Formula  Space group  Case  expt.  Theory  Remark  Result
SnSiGe2O8  C2  -  -  DFT (r2SCAN)  -  formation energy from the elements -2.0 eV per atom
In2SbP  P-4m2  -  -  SCAN  doubtful: it includes the strain energy of another functional's geometry  mixing energy relative to InSb and InP in the F-43m structure 54.77 meV per atom
Cu2AlBSe4  I-4, #82  -  -  PET-OMat-S (machine-learned potential)  -  formation energy from the elements -0.4 eV per atom
LiAlO2  P41212  (001) surface, 7.9 Å film  -  DFT (PBE)  -  CBM depth below vacuum 2.5 eV
WNbS2Se2  P-6m2  As substituting for Se, 25% As  -  PBE+D3(BJ)  -  electronic DOS in a window of about ±0.4 eV centered on the Fermi energy 0.405 states/eV per atom
ordered HfSe0.5S1.5  -  free-standing 2D crystal  -  DFT (PBE)  -  average nearest-neighbour interatomic distance 2.578 Å; geometric thickness (center to center of the outermost atoms) 3.276 Å; unit-cell parameter a 7.361 Å; average distance d_avg from Hf to the 6 nearest atoms 2.590 Å
Ag2Nb2N3F3  C2, #5  -  -  DFT (PBEsol)  -  Debye temperature derived from elastic moduli 256.2 K
CuBiOTe  P4/nmm, #129  -  -  PET-OMAD-S (machine-learned potential)  -  volume per atom 19 Å^3/atom
Sr4Pt3AuAs4  P63/mmc, #194  -  -  DFT (PBE)  -  volume per atom 25 Å^3/atom
TaNbMo2As8  Cm, #8  -  -  PET-OMAD-S (machine-learned potential)  -  Hill shear modulus 80.03 GPa; Young's modulus E in the Hill approximation 200.9 GPa; highest Γ-point phonon frequency of the simulation cell 281.6 cm⁻¹; Poisson's ratio (Hill) 0.256; isotropic aggregate V_P 5.323 km/s; aggregate shear-wave velocity V_S 3.050 km/s
(110) B2 NiAl surface  Pm-3m, #221  film thickness 6.1 Å  work function = 4.8 eV (single crystal, (110) face)  DFT (PBE)  -  electron work function 4.7 eV
(11-20) hexagonal-diamond Ge surface  -  d_slab = 6.0 Å, hydrogen termination  -  PBEsol+D3(BJ)  -  CBM depth below vacuum 2.7 eV
ordered Hf0.5Zr0.5S2  C2/m, #12  free-standing 2D crystal, 1 layer thick  -  GLLB-SC  -  calculated direct band gap 2.406 eV
SrAg2O2  I41/amd, #141  -  -  MACE-MPA-0 (machine-learned potential)  -  volume per atom 18 Å^3/atom
(11-20) MoSiC2 surface  R3m, #160  film thickness 7.8 Å  -  DFT (PBE)  -  electronic DOS in a window of about ±0.2 eV centered on the Fermi energy 0.471 states/eV per atom
Mn3Ir  P63/mmc, #194  -  -  DFT (PBEsol)  -  formation energy from the elements -0.2 eV per atom
Al3B5N8  Cm, #8  neutral B-site vacancy (site 4 of 5), 32-atom cell, chemical potentials of the pure elements  -  PET-OMat-S (machine-learned potential)  -  defect formation enthalpy ΔH_f 6.9 eV
KRbSn2O3  R-3m, #166  -  -  DFT (LDA)  -  volume per atom 21 Å^3/atom
(11-20) beta-CuCl surface  -  film thickness 9.3 Å  bulk CuCl (F-43m): band gap = 3.4 eV  hybrid DFT (HSE06)  -  calculated band gap 3.0 eV
Mg3Sn  P63/mmc  (0001) surface, 10.3 Å film  -  DFT (LDA)  -  electronic DOS in a window of about ±0.2 eV centered on the Fermi energy 0.360 states/eV per atom
α-GeSe  Pnma, #62  free-standing 2D crystal, 2 layers thick  GeSe (orthorhombic (GeS-type, Pnma)): ionisation energy = 5.47 eV (photoemission)  DFT (LDA)  -  E_vac − E_VBM 4.8 eV
(110) ordered TiGa0.5Al0.5 surface  P4/mmm, #123  film thickness 4.0 Å  -  DFT (PBE)  -  average nearest-neighbour interatomic distance 2.757 Å; slab thickness between the outermost nuclei 2.046 Å; smallest interatomic separation 2.697 Å
(11-20) PdCoOSe surface  R3m, #160  film thickness 7.9 Å  -  DFT (PBE)  -  electron work function 5.0 eV
BiSb  R3m  (11-20) surface, 6.6 Å film  -  TPSS  -  CBM depth below vacuum 4.3 eV